First-principles data

crystal  symmetry  system  measured  method  remark  result
GaAlAsSb  #6  -  -  PET-OMat-S+D3(BJ) (machine-learned potential)  -  transverse sound velocity vt of the polycrystalline aggregate 2.606 km s⁻¹; ΘD (elastic) 291.8 K
Ta₄N₅  #87  -  -  SevenNet-0 (machine-learned potential)  -  enthalpy of formation -1.15 eV per atom
BVS₄  #82  -  -  GGA-PBEsol  -  lattice constant a 5.057 angstrom; cell length c 9.088 angstrom; ρ 2.715 g/cm^3; average nearest-neighbor distance 1.964 angstrom; minimum interatomic distance 1.926 angstrom
ilmenite-type MgGeO3  R-3  -  MgGeO3 (phase not stated): formation enthalpy = -1208.3 kJ/mol, or -2.5046 eV/atom (298 K)  DFT-LDA  doubtful: it includes the strain energy of another functional's geometry  enthalpy of formation -2.47 eV per atom
brucite-type H₂ZnO₂  -  2D sheet, 1 layer  -  HSE06@PBE  -  ionization energy 5.48 eV
MnGaSn  P4/nmm  (100) surface, 6.1 Å film  -  DFT-LDA  -  mean density of states in a window of roughly ±0.2 eV centred on EF 0.775 states/eV per atom; near-EF spin polarization -23.20 %; max. atomic spin moment ms 2.380 Bohr magnetons
Cu₃Sn  #194  (0001)-oriented surface, 8.5 Å film  -  SevenNet-l3i5 (machine-learned potential)  -  γ_surf 0.89 J/m2
lutetium orthoaluminate  #161  -  -  vdW-DF-C09  -  enthalpy of formation -3.56 eV per atom
Ga3Te4  Fd-3m  -  -  DFT-LDA  -  incompressibility 52 GPa
TaMoO₄  #6  2D sheet, 1 layer  -  DFT-LDA  -  mean density of states in a window of roughly ±0.2 eV centred on EF 0.295 states/eV per atom
Fe2CoNi  I-4m2  (100) surface, 5.3 Å film  -  GGA-PBE  -  γ_surf 2.35 J/m2
Th₂Al  -  film with its surfaces parallel to the (101) planes, about 11 Å thick, with La for the outermost Th  -  optB86b-vdW  -  mean density of states in a window of roughly ±0.2 eV centred on EF 1.235 states/eV per atom
Ta2W2SSe7  Pm  -  -  r2SCAN+D3(BJ)  -  enthalpy of formation -0.79 eV per atom
spinel iron thiochromite  -  neutral vacant S site (VS), 28-atom cell  -  GGA-PBE  -  average outward relaxation of the first-neighbor shell around the defect 0.204 angstrom; largest displacement of a host atom 0.294 angstrom
Ac  Fm-3m  (110) surface, 5.9 Å film  -  DFT-LDA  -  WF 2.93 eV
WMo₂Si₆  #21  P-for-Si substitution (PSi) (next to 4 Mo, 5 Si and 1 W), 1 in 24  -  r2SCAN+D3(BJ)-ATM  -  energy of substitution 1.23 eV
Ti₄C₃N  #166  neutral N on the C site (NC) (site 2 of 2), 32-atom cell  -  r2SCAN meta-GGA  -  mean density of states in a window of roughly ±0.4 eV centred on EF 0.236 states/eV per atom
Hf₂IrAgSn₂  #160  vanadium-for-Hf substitution (4-fold site), 1 in 8  -  DFT-LDA  -  lattice constant a 4.440 angstrom; cell length c 21.68 angstrom; average bond length at the dopant site (4 nearest neighbors) 2.657 angstrom; volumetric strain based on volume per atom -0.892 %
MoGeSi  I4mm  neutral Si vacancy, 27-atom cell  -  GGA-PBE  -  mean density of states in a window of roughly ±0.4 eV centred on EF 0.411 states/eV per atom
LiSrSb  #62  (010)-oriented surface, 7.1 Å film  -  PBE0@PBE  -  calculated direct band gap 2.412 eV
rutile ruthenium oxide  -  -  volume = 10.46 Å³/atom (diffraction)  SevenNet-0 (machine-learned potential)  -  atomic volume 10.8 Å3/atom
rhombohedral antimony(III) selenide  -  2D sheet, 3 layers  Sb2Se3 (orthorhombic, Pbnm setting, Pnma): ionisation energy = 5.13 eV ((100) face, XPS valence band edge and secondary electron cut-off)  PBE+D4  -  ionization energy 5.08 eV
indium(II) sulfide  #194  2D sheet, 1 layer  -  RPBE+D3(BJ)  -  ionization energy 6.46 eV
ZrSnS4  P2/m  Se substituting for S (next to 1 Sn and 2 Zr), 1 in 16  -  rev-vdW-DF2  -  lattice constant a 5.864 angstrom; b 3.669 angstrom; cell length c 6.447 angstrom; average bond length at the dopant site (3 nearest neighbors) 2.732 angstrom; volumetric strain based on volume per atom 0.922 %
LaPd₂Ge₂  #139  (100)-oriented surface, 8.8 Å film  -  PBEsol+SOC  -  mean density of states in a window of roughly ±0.2 eV centred on EF 0.642 states/eV per atom
lead monoselenide  #63  2D sheet, 3 layers  PbSe (Fm-3m): electron affinity = 4.2 eV  GGA-PBE  -  electron affinity 3.45 eV
NiCu2  Fm-3m  (110) surface, 5.6 Å film  -  EAM (force field)  -  γ_surf 2.00 J/m2
GeLuScTiO₆  #146  Hf-for-Lu substitution (HfLu), 1 in 4  -  GGA-PBEsol  -  total spin magnetic moment of the cell 1 Bohr magnetons; max. atomic spin moment ms 0.246 Bohr magnetons
ordered MnGa₀.₅Al₀.₅  #47  (110)-oriented surface, 10.9 Å film  -  GGA-PBE  -  WF 4.53 eV
YScSi2O7  C2  Al substituting for Si, 1 in 6  -  r2SCAN meta-GGA  -  total spin magnetic moment of the cell 1 Bohr magnetons; max. atomic spin moment ms 0.541 Bohr magnetons
CoNiAl2  P4/mmm  (110) surface, 4.0 Å film  -  GGA-PBEsol  -  γ_surf 2.17 J/m2
In₆TeSe₃S₂  -  2D sheet  -  GGA-PBE  doubtful  electron affinity 4.40 eV